DFT results

ordered W₀.₅Mo₀.₅Se₁.₅Te₀.₅ (P3m1), neutral Te on the Mo site (TeMo), 24-site supercell by r2SCAN+rVV10 => calculated widest gap in the density of states around E_F 0.474 eV, calculated occupied-unoccupied gap 0.070 eV
ordered Ga₀.₇₅Al₀.₂₅P (P4̄m2), Zn at the Ga position (ZnGa) (site 1 of 2), with 16.7% zinc by DFT-PBE => calculated widest gap in the density of states around E_F 1.508 eV, calculated occupied-unoccupied gap 0.000 eV
NbO₅Ta (P2/m) by DFT-PBEsol => calculated widest gap in the density of states around E_F 2.668 eV, calculated occupied-unoccupied gap 2.668 eV
m-hafnium oxide by DFT-HSE06 => calculated widest gap in the density of states around E_F 5.563 eV, calculated occupied-unoccupied gap 5.563 eV; vs expt.: band gap = 5.9 eV
SnGeSiN4 (Pm), neutral Si-on-Ge antisite (site 2 of 2), 28-atom cell by HSE06@PBE => calculated widest gap in the density of states around E_F 3.155 eV, calculated occupied-unoccupied gap 3.155 eV
S₃SeSnTi (P3m1), neutral Se on the Ti site (SeTi), 24-site supercell by LAK => calculated widest gap in the density of states around E_F 0.600 eV, calculated occupied-unoccupied gap 0.600 eV
ordered Hf₀.₂₅Zr₀.₇₅O₂ (P4̄2m) by DFT (LDA) => calculated widest gap in the density of states around E_F 4.015 eV, calculated occupied-unoccupied gap 4.015 eV
Si (C2/m), Ga substituting for Si (site 2 of 4), 3.12% Ga by GFN1-xTB (tight binding) => calculated widest gap in the density of states around E_F 0.512 eV, calculated occupied-unoccupied gap 0.000 eV; vs expt.: undoped Si (diamond cubic, Fd-3m): band gap = 1.1 eV
beta-gallium oxide, N at the O position (NO) (site 1 of 3), 1 of 18 replaced by PBE0+D4 => calculated widest gap in the density of states around E_F 4.318 eV, calculated occupied-unoccupied gap 4.318 eV, total magnetization of the cell 1 μ_B, maximum local spin moment 0.651 μ_B; vs expt.: undoped Ga2O3 (β, C2/m): band gap = 4.8 eV (298 K)
Ga4NP3 (P-4m2) by DFT-HSE06 => calculated widest gap in the density of states around E_F 1.351 eV, calculated occupied-unoccupied gap 1.351 eV
antifluorite lithium sulfide by r2SCANh => calculated widest gap in the density of states around E_F 4.453 eV, calculated occupied-unoccupied gap 4.453 eV
ordered Al₀.₂₅In₀.₇₅Se, atomically thin sheet by DFT-HSE06 => calculated widest gap in the density of states around E_F 2.419 eV, calculated occupied-unoccupied gap 2.419 eV